DFT results

## BaCaCu₄N₂Si₄ [#65]
DFT (LDA) results
mean atomic volume: 15 Å³ per atom

## Al₂In₂N₃P [#8], uniaxial strain ε = +1% along [001]
DFT-r2SCAN results
mean atomic volume: 15 Å³ per atom

## Nb-Cu compound Nb₃Cu₂ [#139]
DFT-PBEsol results
remark: doubtful: it relaxed to a cell whose proportions differ from the given one's by over 8%
mean atomic volume: 15 Å³ per atom

## In₄SSe₃ [#160], pressurized to 1.5 GPa
rVV10 results
mean atomic volume: 28 Å³ per atom

## Cu₃S₂TaTe₂ [#35]
PET-MAD-S 1.6 (machine-learned potential) results
mean atomic volume: 24 Å³ per atom

## wurtzite CdSe
DFT-PBEsol results
mean atomic volume: 28 Å³ per atom
experiment: volume = 28.05 Å³/atom (diffraction)

## strontium barium sulfide Sr₃BaS₄ [#221]
AM05 results
mean atomic volume: 29 Å³ per atom

## lithium hydride LiH [#160], -1.5% biaxial strain parallel to (0001)
DFT-HSE06 results
mean atomic volume: 8 Å³ per atom
experiment: unstrained LiH (Fm-3m): volume = 8.45 Å³/atom (diffraction)

## Ti-Ag-Pd-Ga compound Ti₂AgPdGa₂ [#187], pressurized to 12 GPa
MACE-MPA-0 (machine-learned potential) results
mean atomic volume: 15 Å³ per atom

## BaIrRhB2 [F222]
DFT-PBEsol results
remark: doubtful: it relaxed to a cell whose proportions differ from the given one's by over 8%
mean atomic volume: 17 Å³ per atom

## Hg₅SSe₄ [#82]
Stillinger-Weber (force field) results
mean atomic volume: 28 Å³ per atom

## rubidium potassium magnesium oxide RbKMgO₂ [#107]
DFT-PBEsol results
mean atomic volume: 22 Å³ per atom

## Mg3ZnO4 [Pm-3m]
revTPSS results
mean atomic volume: 10 Å³ per atom

## AsBiPSbY₄ [#10]
DFT-PBEsol results
mean atomic volume: 26 Å³ per atom

## Br₂CdCl₂Cs₂ [#139]
WC results
mean atomic volume: 35 Å³ per atom

## Hf-Cu compound Hf₃Cu [#123]
DFT-PBEsol results
mean atomic volume: 19 Å³ per atom

## copper aluminum sulfide CuAlS₂ [#194]
PBEsol+D3(BJ) results
mean atomic volume: 18 Å³ per atom
experiment: CuAlS2 (I-42d): volume = 18.57 Å³/atom (diffraction)

## C₃GeSi₃Sn₃ [#8]
DFT-PBEsol results
mean atomic volume: 17 Å³ per atom

## MnGa2 [P6/mmm]
DFT-HSE06 results
mean atomic volume: 17 Å³ per atom

## Heusler Co₂FeGe [#225]
DFT-HSE06 results
mean atomic volume: 12 Å³ per atom

## indium gallium aluminum nitride InGa₃AlN₅ [#160], -1.6% biaxial strain parallel to (0001)
DFT-PBEsol results
mean atomic volume: 12 Å³ per atom

## MnFe2Al3 [P4/mmm]
AM05 results
mean atomic volume: 12 Å³ per atom

## scandium hafnium zirconium nitride Sc₄HfZrN₄ [#12]
DFT-r2SCAN results
mean atomic volume: 14 Å³ per atom

## BeAg2TiSe4 [I-4]
DFT (LDA) results
mean atomic volume: 22 Å³ per atom

## rutile O₂Sn [#136]
DFT-PBEsol results
mean atomic volume: 12 Å³ per atom
experiment: volume = 11.91 Å³/atom (diffraction)

## strontium vanadium oxide SrV₂O₆ [#12]
DFT-PBEsol results
mean atomic volume: 16 Å³ per atom
experiment: SrV2O6 (Pnma): volume = 12.49 Å³/atom (diffraction)

## BaCaCuGe [R3m]
PET-OMat-S (machine-learned potential) results
mean atomic volume: 33 Å³ per atom

## CaIn₂Mg₄Sn₂Sr [#38]
BEEF-vdW results
mean atomic volume: 28 Å³ per atom

## Al₂Cu₂S₃Se [#5], uniaxial strain ε = +2% along [010]
DFT-r2SCAN results
mean atomic volume: 19 Å³ per atom

## indium gallium aluminum antimonide InGa₄AlSb₆ [#156]
AM05 results
mean atomic volume: 30 Å³ per atom

## P₂Sc₃Se₂ [#12]
N12 results
mean atomic volume: 21 Å³ per atom

## Ti3HfZn4 [P4/mmm]
DFT-r2SCAN results
mean atomic volume: 16 Å³ per atom